{"compound": "MnS", "space_group": "Fm-3m", "method": "DFT (PBE)", "remark": "not the ground state", "atomic volume [Å³ per atom]": 17.1, "measured": "volume = 17.82 Å³/atom (diffraction)"}
{"compound": "fluorite-type chromium dihydride", "method": "DFT (PBEsol)", "remark": "not the ground state", "atomic volume [Å³ per atom]": 5.5}
{"compound": "aluminium telluride", "space_group": "Cc", "method": "AM05", "atomic volume [Å³ per atom]": 32.2}
{"compound": "In2GaAlSe6", "space_group": "P-6m2", "method": "DFT (PBE)", "atomic volume [Å³ per atom]": 25.7}
{"compound": "indium(III) oxide", "space_group": "P-3m1", "method": "DFT (r2SCAN)", "atomic volume [Å³ per atom]": 12.4, "measured": "In2O3 (R-3c): volume = 12.61 Å³/atom (diffraction)"}
{"compound": "Mn2TlS2", "space_group": "I4/mmm", "method": "rev-vdW-DF2", "atomic volume [Å³ per atom]": 17.7}
{"compound": "KLaZr2Se6", "space_group": "P4/mmm", "method": "DFT (r2SCAN)", "atomic volume [Å³ per atom]": 28.4}
{"compound": "HfTa3Si4", "space_group": "Pmm2", "method": "MACE-MPA-0 (machine-learned potential)", "atomic volume [Å³ per atom]": 16.2}
{"compound": "Zn2SSe", "space_group": "P3m1", "method": "DFT (r2SCAN)", "atomic volume [Å³ per atom]": 21.1}
{"compound": "B1 vanadium monocarbide", "method": "DFT (LDA)", "atomic volume [Å³ per atom]": 8.6, "measured": "volume = 9.14 Å³/atom (diffraction)"}
{"compound": "Cd2LaTaN4", "space_group": "I-4m2", "system": "at 6 GPa", "method": "DFT (PBEsol)", "atomic volume [Å³ per atom]": 13.5}
{"compound": "W3Mo2", "space_group": "C2/m", "method": "EAM (force field)", "atomic volume [Å³ per atom]": 15.9}
{"compound": "FeSi-type osmium monosilicide", "space_group": "P213", "method": "DFT (PBEsol)", "atomic volume [Å³ per atom]": 13.4, "measured": "volume = 13.22 Å³/atom (diffraction)"}
{"compound": "1T-palladium ditelluride", "method": "rev-vdW-DF2", "atomic volume [Å³ per atom]": 24.7, "measured": "volume = 23.90 Å³/atom (113 K, diffraction)"}
{"compound": "TaWO4", "space_group": "Cmmm", "method": "DFT (PBEsol)", "atomic volume [Å³ per atom]": 11.4}
{"compound": "Sn4CGe3", "space_group": "Amm2", "method": "DFT (PBEsol)", "atomic volume [Å³ per atom]": 25.0}